{"compound": "RbYCdN2", "space_group": "#16", "system": "-1.2% biaxial strain in the (100) plane", "method": "PBEsol", "remark": "doubtful", "hole effective mass mh* harmonically averaged over directions [m0]": 1.690}
{"compound": "Ge4S2SeTe", "space_group": "I-4m2", "method": "LDA", "wavenumber of the lowest-lying optical phonon at the Brillouin zone centre (negative if imaginary) [cm⁻¹]": -122.5}
{"compound": "BaSrTi2O6 (BST 50/50)", "space_group": "#225", "method": "r2SCAN+rVV10", "calculated minimum direct band gap [eV]": 2.234, "measured": "BaSrTi2O6 (alloy, Pm-3m): smallest direct gap 3.96 eV (film, optical transmittance)"}
{"compound": "AgNa4Cl5", "space_group": "#71", "system": "-4.5% biaxial strain in the (001) plane", "method": "PBE0@PBE", "calculated band gap [eV]": 4.9}
{"compound": "MnPd2", "space_group": "#62", "system": "+1% biaxial strain in the (001) plane", "method": "PBEsol", "calculated band gap [eV]": 0.0}
{"compound": "Cd2SSe", "space_group": "#123", "system": "-1.6% uniaxial strain along [001]", "method": "PBEsol+SOC", "remark": "without LO-TO splitting", "top zone-centre optical mode [cm⁻¹]": 219}
{"compound": "Al2PSb", "space_group": "#160", "system": "at 4 GPa", "method": "PBEsol", "cell length a [Å]": 4.030, "unit-cell parameter c [Å]": 19.90, "mass density [g/cc]": 3.680, "mean NN distance [Å]": 2.409, "shortest center-to-vertex distance in the Sb coordination polyhedron [Å]": 2.551, "longest center-to-vertex distance in the Sb coordination polyhedron [Å]": 2.608}
{"compound": "Pb2Ge2C", "space_group": "#8", "system": "on the lattice of Sn2Ge2C", "method": "PBE", "mean NN distance [Å]": 2.260}
{"compound": "TaMoTe4", "space_group": "P-6m2", "system": "+2.4% biaxial strain in the (0001) plane, other dimensions held", "method": "rev-vdW-DF2", "remark": "doubtful", "strain energy Es [meV per atom]": 12.87}
{"compound": "WMoN3F3", "space_group": "#8", "system": "-2.4% biaxial strain in the (100) plane", "method": "PET-OMat-S (machine-learned potential)", "volume [Å³/atom]": 15}
{"compound": "Fe2CoMn", "space_group": "#166", "method": "PBEsol", "remark": "doubtful", "mass density [g/cc]": 9.123, "mean NN distance [Å]": 2.431, "cell length a [Å]": 2.436, "unit-cell parameter c [Å]": 23.97, "average of the 12 shortest interatomic distances from the Mn site [Å]": 2.433}
{"compound": "MoSeTe", "system": "sheet", "method": "PBE", "electron affinity [eV]": 3.7}
{"compound": "Mo4S3Se4Te", "space_group": "#6", "system": "+1% uniaxial strain along [010], other dimensions held", "method": "PBE+D3(BJ)", "strain energy Es [meV per atom]": 1.013, "σ_uniaxial (tensile > 0) [GPa]": 1.857}
{"compound": "Mn2AlP", "space_group": "#4", "method": "PBEsol", "DOS within ~0.2 eV of EF [states/eV per atom]": 0.614, "spin polarisation of the electronic states near the Fermi level [%]": -27.88, "largest single-site spin moment (m_max) [μ_B]": 1.278}
{"compound": "MnP-type iron monoarsenide", "system": "+1.5% biaxial strain in the (100) plane", "method": "PBE", "calculated band gap [eV]": 0.0, "measured": "unstrained FeAs (Pnma): band gap 0 eV (metallic, no gap)"}
{"compound": "Sr2ZnWO6 (strontium zinc tungstate)", "space_group": "#225", "system": "at 2 GPa", "method": "PBEsol", "remark": "doubtful", "hole effective mass mh* harmonically averaged over directions [m0]": 0.698}